{"formula": "In2Ga3AsN4", "sg": "P1", "case": "+0.8% uniaxial strain along [001]", "xc": "PET-MAD-S 1.6 (machine-learned potential)", "mean atomic volume [Å^3/atom]": 14.9}
{"formula": "orthorhombic tantalum tungsten molybdenum sulfide (TaW2MoS8)", "sg": "Pmm2", "case": "ε_[100] = -1%, uniaxial", "xc": "DFT-LDA", "mean atomic volume [Å^3/atom]": 16.9}
{"formula": "orthorhombic La4Se3S2O2", "sg": "Amm2", "xc": "PW91", "mean atomic volume [Å^3/atom]": 25.8}
{"formula": "trigonal magnesium zinc oxide (MgZnO2)", "sg": "P3m1", "case": "under 16 GPa", "xc": "GGA-PBEsol", "mean atomic volume [Å^3/atom]": 10.2}
{"formula": "tetragonal strontium zirconium ruthenium oxide (Sr2ZrRuO6)", "sg": "I4/m", "case": "biaxial ε∥ = -2.4%, (100) plane", "xc": "MACE-MPA-0 (machine-learned potential)", "mean atomic volume [Å^3/atom]": 13.1}
{"formula": "trigonal chromium titanium hafnium nitride (CrTiHfN3)", "sg": "P3m1", "case": "biaxial ε∥ = -2%, (0001) plane", "xc": "GGA-PBE", "mean atomic volume [Å^3/atom]": 9.8}
{"formula": "tetragonal calcium aluminum tantalum oxide (Ca2AlTaO6)", "sg": "I4/m", "case": "under 4 GPa", "xc": "DFT-LDA", "mean atomic volume [Å^3/atom]": 10.6}
{"formula": "monoclinic Ni-Co-Cu-Al compound NiCoCu4Al6", "sg": "P2/m", "xc": "SevenNet-l3i5 (machine-learned potential)", "mean atomic volume [Å^3/atom]": 13.3}
{"formula": "Al2Ga3N3P2", "sg": "R3m", "xc": "DFT-LDA", "mean atomic volume [Å^3/atom]": 14.2}
{"formula": "orthorhombic Ga3AlP2Sb2", "sg": "Pmm2", "xc": "PET-OMat-S (machine-learned potential)", "mean atomic volume [Å^3/atom]": 25.2}
{"formula": "K3Sb", "sg": "P63/mmc", "case": "at 4.5 GPa", "xc": "r²SCAN", "mean atomic volume [Å^3/atom]": 34.7, "observed": "K3Sb (P63/mmc) at ambient pressure: volume 42.02 Å³/atom (diffraction)"}
{"formula": "monoclinic W-Mo compound W4Mo", "sg": "C2/m", "case": "biaxial ε∥ = +0.8%, (100) plane", "xc": "GGA-PBE", "mean atomic volume [Å^3/atom]": 16.1}
{"formula": "monoclinic Fe-Ni compound Fe5Ni", "sg": "C2/m", "case": "ε_[010] = -1.2%, uniaxial", "xc": "MEAM (force field)", "mean atomic volume [Å^3/atom]": 11.7}
{"formula": "cubic antimony", "sg": "Pm-3m", "xc": "PET-MAD-S 1.6 (machine-learned potential)", "mean atomic volume [Å^3/atom]": 29.3, "observed": "volume 31.55 Å³/atom (diffraction)"}
{"formula": "CoAl", "sg": "P-6m2", "xc": "PET-OMat-S (machine-learned potential)", "mean atomic volume [Å^3/atom]": 12.3}
{"formula": "orthorhombic tungsten zirconium selenide (WZrSe4)", "sg": "Pmn21", "xc": "rev-vdW-DF2", "mean atomic volume [Å^3/atom]": 22.5}
{"formula": "monoclinic hafnium titanate", "sg": "Pc", "xc": "SevenNet-0 (machine-learned potential)", "mean atomic volume [Å^3/atom]": 11.8}
{"formula": "Zn2InAl3O8", "sg": "R-3m", "case": "at 4 GPa", "xc": "GGA-PBEsol", "mean atomic volume [Å^3/atom]": 10.1}
{"formula": "tetragonal lead calcium niobium oxide (PbCaNb2O6)", "sg": "P4/mmm", "xc": "MACE-MPA-0 (machine-learned potential)", "mean atomic volume [Å^3/atom]": 13.5}
{"formula": "orthorhombic Fe-Co-Pt compound FeCo2Pt", "sg": "Pmm2", "xc": "MACE-MPA-0 (machine-learned potential)", "mean atomic volume [Å^3/atom]": 12.7}
{"formula": "monoclinic magnesium zinc silicide (Mg2ZnSi2)", "sg": "P2/c", "xc": "PET-OMAD-S (machine-learned potential)", "mean atomic volume [Å^3/atom]": 18.5}
{"formula": "cubic magnesium copper oxide (Mg3CuO4)", "sg": "Pm-3m", "case": "biaxial ε∥ = -0.5%, (001) plane", "xc": "PET-OMat-S (machine-learned potential)", "mean atomic volume [Å^3/atom]": 9.5}
{"formula": "monoclinic SiGeP2O", "sg": "P21", "xc": "SevenNet-l3i5 (machine-learned potential)", "mean atomic volume [Å^3/atom]": 18.3}
{"formula": "orthorhombic La-Ni-Ga compound LaNiGa2", "sg": "Cmmm", "case": "under 3 GPa", "xc": "PET-OMAD-S (machine-learned potential)", "mean atomic volume [Å^3/atom]": 18.5}